Q: What does r²SCAN+rVV10 give for monoclinic copper gold tantalum selenide (CuAuTa₂Se₅) (Pm, no. 6)?
A: The formation energy per atom is -0.66 eV atom⁻¹.

Task: estimate the DFT (r2SCAN) result for monoclinic indium boride (InB) (P2₁, no. 4).
Answer: formation energy per atom 0.09 eV atom⁻¹

Task: estimate the DFT (r2SCAN) result for orthorhombic gallium tantalum oxide (Ga₂TaO₅) (Pna2₁, no. 33).
Answer: formation energy per atom -2.43 eV atom⁻¹

Task: estimate the r²SCAN+U result for monoclinic vanadium oxide (V₃O₅) (Cc, no. 9).
Answer: formation energy per atom -2.52 eV atom⁻¹
In experiments on V3O5 (P2/c), the formation enthalpy is -1933 kJ/mol, or -2.5043 eV/atom (298 K).

Q: What does DFT (r2SCAN) give for Zr2Cr3Si5 (P63/mmc)?
A: The formation energy per atom is -0.28 eV atom⁻¹.

Task: estimate the DFT (r2SCAN) result for trigonal rhenium osmium carbide (Re₄OsC) (P3̄m1, no. 164).
Answer: formation energy per atom -0.05 eV atom⁻¹

Task: estimate the DFT (r2SCAN) result for trigonal manganese chromium vanadium telluride (MnCr₂VTe₆) (P3̄1m, no. 162).
Answer: formation energy per atom -0.51 eV atom⁻¹

Task: estimate the DFT (r2SCAN) result for hexagonal BaCO₃ (P6̄c2, no. 188).
Answer: formation energy per atom -2.29 eV atom⁻¹
In the lab, BaCO3 (Pnma) shows a formation enthalpy of -1213 kJ/mol (at 298 K).

Task: estimate the DFT (r2SCAN) result for cubic intermetallic MnFe₅ (F4̄3m, no. 216).
Answer: formation energy per atom 0.14 eV atom⁻¹

Q: What does DFT (r2SCAN) give for rhombohedral zinc gold indium oxide (Zn₂AuInO₄) (R3m, no. 160)?
A: The formation energy per atom is -1.41 eV atom⁻¹.

Task: estimate the r²SCAN+rVV10 result for HfSn3O5 (P21/c).
Answer: formation energy per atom -2.22 eV atom⁻¹

Q: What does r²SCAN+rVV10 give for monoclinic manganese ruthenium selenide (MnRu₂Se₅) (P2₁, no. 4)?
A: The formation energy per atom is -0.59 eV atom⁻¹.

Q: What does DFT (r2SCAN) give for hexagonal Mn₂SiC (P6₃/mmc, no. 194)?
A: The formation energy per atom is -0.13 eV atom⁻¹.

Task: estimate the DFT (r2SCAN) result for cubic intermetallic Co₃Ni (Pm3̄m, no. 221).
Answer: formation energy per atom -0.01 eV atom⁻¹

Task: estimate the r²SCAN+rVV10 result for LiYTeSe (R3m).
Answer: formation energy per atom -1.73 eV atom⁻¹

Q: What does DFT (r2SCAN) give for monoclinic calcium zirconium selenide (CaZrSe₃) (P2/m, no. 10)?
A: The formation energy per atom is -1.85 eV atom⁻¹.